Compound, Symmetry, Case, Functional, Remark, Result, measured
hafnium(III) iodide, P-31m, "neutral I self-interstitial, supercell of 24 atoms", HSE06+D3(BJ), -, calculated largest energy gap near the Fermi level 0.230 eV; calculated occupied-unoccupied gap 0.000 eV, -
Li2Ba2PSb, P-6m2, "neutral vacant P site, supercell of 24 atoms", HSE, -, calculated largest energy gap near the Fermi level 0.563 eV; calculated occupied-unoccupied gap 0.000 eV, -
Cs2BaSn2Te4, C2/m, -, HSE, -, calculated largest energy gap near the Fermi level 1.116 eV; calculated occupied-unoccupied gap 1.116 eV, -
TiSi2C3, P3m1, "Ga substituting for Ti, 1 of 9 replaced", HSE, -, calculated largest energy gap near the Fermi level 2.048 eV; calculated occupied-unoccupied gap 0.000 eV, -
cesium nickel trifluoride, R3m, -, HSE, -, calculated largest energy gap near the Fermi level 6.068 eV; calculated occupied-unoccupied gap 6.068 eV; largest local magnetic moment (spin contribution) 1.796 μ_B, "CsNiF3 (P63/mmc): ordered moment = 2.26 μB (for Ni, neutron diffraction)"
CaCr2HfO6, R3, -, HISS, -, calculated largest energy gap near the Fermi level 5.745 eV; calculated occupied-unoccupied gap 5.745 eV; largest local magnetic moment (spin contribution) 2.603 μ_B, -
InGaAl2P4, P2221, -, DD-r2SCANH, -, calculated largest energy gap near the Fermi level 2.394 eV; calculated occupied-unoccupied gap 2.394 eV, -
Ga4AlP3Sb2, Cm, -, HISS+SOC, "doubtful: the step to a band edge, which was taken from another method's bands, may not hold here", calculated largest energy gap near the Fermi level 1.586 eV; calculated occupied-unoccupied gap 1.586 eV, -
BeSiP2, I-42d, "Au substituting for Be, 1 of 16 replaced", BEEF-vdW, -, calculated largest energy gap near the Fermi level 1.139 eV; calculated occupied-unoccupied gap 0.000 eV, -
Al5P2AsSb2, Cm, -, GGA-PBEsol, -, calculated largest energy gap near the Fermi level 0.262 eV; calculated occupied-unoccupied gap 0.262 eV, -
cinnabar-type mercuric selenide, P3221, "Ge substituting for Hg, 1 of 12 replaced", r2SCAN50, -, calculated largest energy gap near the Fermi level 2.776 eV; calculated occupied-unoccupied gap 2.776 eV, undoped HgSe (F-43m): band gap = 0.0 eV (zero-gap material)
4H-carborundum, -, "Ag substituting for Si (site 1 of 2), x_Ag = 2.78%", PBEsol0, "doubtful: the moment doesn't fit the electron count, so bands are partly filled on this k-mesh", calculated largest energy gap near the Fermi level 1.359 eV; calculated occupied-unoccupied gap 0.000 eV; net spin magnetisation per cell 1.5 μ_B; largest local magnetic moment (spin contribution) 0.248 μ_B, "undoped SiC (4H, P63mc): band gap = 3.28 eV"
In5GaSe3S3, P3m1, -, DFT-LDA, -, calculated largest energy gap near the Fermi level 0.369 eV; calculated occupied-unoccupied gap 0.369 eV, -
wolframite-type magnesium molybdate, -, -, LDA (VWN), -, calculated largest energy gap near the Fermi level 2.642 eV; calculated occupied-unoccupied gap 2.642 eV, "MgMoO4 (C2/m): optical gap = 4.97 eV (the energy at which the edge's Urbach tails converge, from 100 to 500 K, by optical absorption, on a single crystal)"
pseudolyonsite (copper(II) orthovanadate), -, "F substituting for O (site 1 of 4), 1 of 16 replaced", HSE, not the ground state; doubtful, calculated largest energy gap near the Fermi level 1.280 eV, undoped Cu3V2O8 (phase not stated): band gap = 2.28 eV (hydrothermal synthesis with PVP)
barium metatantalate, C2/m, "W substituting for Ta, 1 of 12 replaced", rev-vdW-DF2, -, calculated largest energy gap near the Fermi level 3.151 eV; calculated occupied-unoccupied gap 0.389 eV, undoped BaTa2O6 (orthorhombic): band gap = 4.1 eV
Ca5Ge3O11, P-1, -, DD-r2SCANH, -, calculated largest energy gap near the Fermi level 6.885 eV; calculated occupied-unoccupied gap 6.885 eV, -
Ga4Al3P4As3, Imm2, "neutral P vacancy (site 1 of 4), 28-atom cell", r²SCAN, -, calculated largest energy gap near the Fermi level 0.653 eV; calculated occupied-unoccupied gap 0.000 eV, -
InGaS3, P61, "neutral S vacancy (site 1 of 3), 30-atom cell", r²SCAN, -, calculated largest energy gap near the Fermi level 2.216 eV; calculated occupied-unoccupied gap 2.216 eV, undoped InGaS3 (P61): band gap = 2.73 eV (imaging spectroscopic ellipsometry)
Al4NP2As, Cm, "neutral P vacancy (site 2 of 2), 32-atom cell", DFT-LDA, "doubtful: the moment doesn't fit the electron count, so bands are partly filled on this k-mesh", calculated largest energy gap near the Fermi level 0.227 eV; calculated occupied-unoccupied gap 0.000 eV, -
KTl2Br3, C2/m, -, HLE16, -, calculated largest energy gap near the Fermi level 4.675 eV; calculated occupied-unoccupied gap 4.675 eV, -
Ta2SnO6, C2/c, "Sc substituting for Ta, 1 of 8 replaced", RS-DDH, -, calculated largest energy gap near the Fermi level 2.101 eV; calculated occupied-unoccupied gap 2.101 eV, -
Ba2Cu2HfS5, C2/m, -, PBE0-1/3, -, calculated largest energy gap near the Fermi level 2.267 eV; calculated occupied-unoccupied gap 2.267 eV, -
RbHS, P21/m, "neutral Rb vacancy, 36-atom cell", HSE, -, calculated largest energy gap near the Fermi level 4.325 eV; calculated occupied-unoccupied gap 0.000 eV, -
Hf2SnSSe5, P3m1, "Zr substituting for Sn, 1 of 4 replaced", HISS, -, calculated largest energy gap near the Fermi level 0.898 eV; calculated occupied-unoccupied gap 0.898 eV, -
Na2MnSnSe4, P-4, "neutral antisite Na on the Mn sublattice, supercell of 32 atoms", HSE, -, calculated largest energy gap near the Fermi level 1.384 eV; calculated occupied-unoccupied gap 0.822 eV; net spin magnetisation per cell 4 μ_B; largest local magnetic moment (spin contribution) 4.494 μ_B, -
La2TaNbO8, C2, -, HSE, -, calculated largest energy gap near the Fermi level 5.256 eV; calculated occupied-unoccupied gap 5.256 eV, -
Ga2Te5, I4/m, "Mn substituting for Te (4-fold site), 1 in 20", DD-r2SCANH, -, calculated largest energy gap near the Fermi level 1.295 eV; calculated occupied-unoccupied gap 1.295 eV; net spin magnetisation per cell 5 μ_B; largest local magnetic moment (spin contribution) 4.699 μ_B, "Ga2Te5 (I4/m): smallest direct gap = 1.36 eV (film, optical absorption corrected for scattering)"
GeS2, P42/nmc, -, HSE06+D3, -, calculated largest energy gap near the Fermi level 2.407 eV; calculated occupied-unoccupied gap 2.407 eV, GeS2 (phase not stated): band gap = 3.4 eV
CaAlTaO5, C2/c, "Hg substituting for Al, 1 of 4 replaced", B3PW91, -, calculated largest energy gap near the Fermi level 3.325 eV; calculated occupied-unoccupied gap 1.309 eV; net spin magnetisation per cell 1 μ_B; largest local magnetic moment (spin contribution) 0.305 μ_B, -
In6GaN7, R-3, "Ti substituting for In, 1 in 12", optB88-vdW, -, calculated largest energy gap near the Fermi level 0.403 eV; calculated occupied-unoccupied gap 0.000 eV, -
AcOBr, P4/nmm, -, GGA-PBEsol, -, calculated largest energy gap near the Fermi level 4.084 eV; calculated occupied-unoccupied gap 4.084 eV, -